First-principles data

1. cubic BAs (F-43m, No. 216), -1% strain applied along the [001] axis: evGW0@r2SCAN computed smallest direct gap 4.205 eV; vs experiment: unstrained BAs (F-43m): smallest direct gap = 4.12 eV (298 K, ellipsometry)
2. K2TlVSe4 (I-42m, No. 121), -2% strain applied along the [001] axis: hybrid DFT (HSE06) computed smallest direct gap 2.256 eV, energy relative to the unstrained cell 2.005 meV/atom, uniaxial stress, positive in tension -1.042 GPa
3. Al2CO (P-4m2, No. 115), under biaxial strain of +2% in the (001) plane: hybrid DFT (HSE06) computed smallest direct gap 2.589 eV
4. ordered AlP0.5Sb0.5 (R3m, No. 160), under biaxial strain of -1.2% in the (0001) plane: LC-ωPBE computed smallest direct gap 5.679 eV
5. WSSe (R3m), +0.5% biaxial strain in the (0001) plane: HSE06+D3(BJ) computed smallest direct gap 2.330 eV, energy relative to the unstrained cell 0.775 meV/atom, mean in-plane stress, positive in tension 1.532 GPa; vs experiment: WSSe (alloy, P63/mmc): optical gap = 1.77 eV (1 layer, micro-photoluminescence peak)
6. AgGa2SbSe2 (I-4m2, No. 119): hybrid DFT (HSE06) (remark: doubtful) computed smallest direct gap 0.266 eV
7. Sr6Ca2N4Se (R3m), -0.8% biaxial strain in the (0001) plane: AM05 computed smallest direct gap 0.418 eV
8. γ′-GaSe, under biaxial strain of -4.5% in the (0001) plane: HSE06+D3 computed smallest direct gap 2.988 eV, energy relative to the unstrained cell 41.51 meV/atom, mean in-plane stress, positive in tension -6.338 GPa; vs experiment: unstrained GaSe (ε, P-6m2): smallest direct gap = 2.13 eV (single crystal, 4.2 K, magneto-optical absorption)